With PBEsol+DMFT at 600 K, paramagnetic, we obtain for tetragonal SrGdNiO4 (space group #107) a DFT+DMFT mass enhancement factor of 2.40, a γ_DMFT per f.u. of 7.7 mJ/(mol K²), a max. local √⟨m_z²⟩ (DMFT) of 1.35 Bohr magnetons, a largest long-lived local moment along one axis in paramagnetic DMFT of 0.55 Bohr magnetons and a paramagnetic bandgap E_g calculated with DMFT of 0.0 eV.
Calculations on hexagonal Co3ZnGa2 (space group #191) with DFT-r2SCAN (remark: the magnetic order is undecided) yield a max. atomic moment of 1.56 Bohr magnetons, a μ_0M_s of 0.00 T, a spin polarization ratio at the Fermi energy (absolute value) of 0.00 % and an energy advantage of parallel spin alignment over the best alternative arrangement of -4 meV per magnetic atom.
When Ho6Mn23 (Fm-3m) is measured, the volume is 16.20 Å³/atom (diffraction). With DFT-r2SCAN, we obtain for cubic Ho6Mn23 (space group #225) a cell volume per atom of 18 Å3/atom.
With DFT-r2SCAN, we obtain for monoclinic Na3PtO4 (space group #13) (remark: the magnetic order is undecided) a total magnetic moment per atom of 0.1 μ_B/atom.